DFT results

BaRuO₃ (barium ruthenate) (Cmcm, orthorhombic)
functional: r2SCAN
B_0: 144 GPa

Ga₂GeO₅ (P-1, triclinic)
functional: r2SCAN
B_0: 157 GPa

Pt₃Ge₂ (Pnma, orthorhombic)
functional: r2SCAN
B_0: 186 GPa

Zn₈Li₁₀N₉ (P31m, trigonal)
functional: r2SCAN
B_0: 121 GPa

HfGa₃Se₃S₂ (P3m1, trigonal)
functional: r2SCAN
B_0: 24 GPa

Bi3AsTe3 (P21/m)
functional: r²SCAN+rVV10
B_0: 29 GPa

ordered BSe₀.₄S₀.₆ (R-3m, rhombohedral)
functional: r²SCAN+rVV10
B_0: 56 GPa

CuAu-ordered Ga₀.₅Al₀.₅As
functional: r²SCAN+rVV10
B_0: 76 GPa

Sc₅Au₃Ag₂O₁₀ (Cmcm, orthorhombic)
functional: r2SCAN
B_0: 143 GPa

TcIn₂₂Sc₈MgS₄₈ (P1, triclinic)
functional: r2SCAN
B_0: 84 GPa

CuLaO₃ (R-3c, rhombohedral)
functional: r2SCAN
B_0: 176 GPa

Sn₃MoTi₅ (P6₃/mcm, hexagonal)
functional: r2SCAN
B_0: 123 GPa

Zr3Ru4Bi (P4/mmm)
functional: r²SCAN+rVV10
B_0: 190 GPa

BiCs₃Se₃ (P2₁3, cubic)
functional: r²SCAN+rVV10
B_0: 12 GPa

V₄Ca₆KO₁₇ (C2/m, monoclinic)
functional: r²SCAN+U
B_0: 73 GPa

ZnLi₂F₄ (Fd-3m, cubic)
functional: r2SCAN
B_0: 75 GPa

Lu12Zr10GeSiO42 (Cm)
functional: r2SCAN
B_0: 108 GPa

Ta3Co2Sb2 (I4/mmm)
functional: r2SCAN
B_0: 50 GPa

RuNiW₂ (Pmmn, orthorhombic)
functional: r2SCAN
B_0: 304 GPa

InCd₂HgAgTeS₄ (P1, triclinic)
functional: r²SCAN+rVV10
B_0: 56 GPa

Ba8Sb5I (I-4)
functional: r²SCAN+rVV10
B_0: 29 GPa

NbReO6 (P-1)
functional: r²SCAN+rVV10
B_0: 68 GPa

Y2MgTe4 (R-3m)
functional: r²SCAN+rVV10
B_0: 30 GPa

Hg₂Ra₉Se₉ (I4/mmm, tetragonal)
functional: r²SCAN+rVV10
B_0: 35 GPa

GdRbO₂ (R-3m, rhombohedral)
functional: r²SCAN+rVV10
B_0: 87 GPa

SnS₂ (tin disulfide) (Pnma, orthorhombic)
functional: r²SCAN+rVV10
B_0: 41 GPa
experiment: SnS2 (P-3m1): bulk modulus 27.9 GPa

HfSc₂MgTe₆ (Fdd2, orthorhombic)
functional: r²SCAN+rVV10
B_0: 40 GPa

B2 ruthenium monosilicide
functional: r2SCAN
B_0: 281 GPa

ScS (scandium monosulfide) (P6₃/mmc, hexagonal)
functional: PBEsol
B_0: 109 GPa

LiFeO₂ (lithium iron(III) oxide) (Pna2₁, orthorhombic)
functional: r²SCAN+U
B_0: 88 GPa
experiment: LiFeO2 (disordered rock salt, Fm-3m): bulk modulus 152.8 GPa (300 K, synchrotron powder XRD)

TlTaO3 (Pm-3m)
functional: r²SCAN+rVV10
B_0: 214 GPa

ordered Ge₀.₀₆₂₅Si₀.₉₃₇₅C (P3m1, trigonal)
functional: r²SCAN+rVV10
B_0: 227 GPa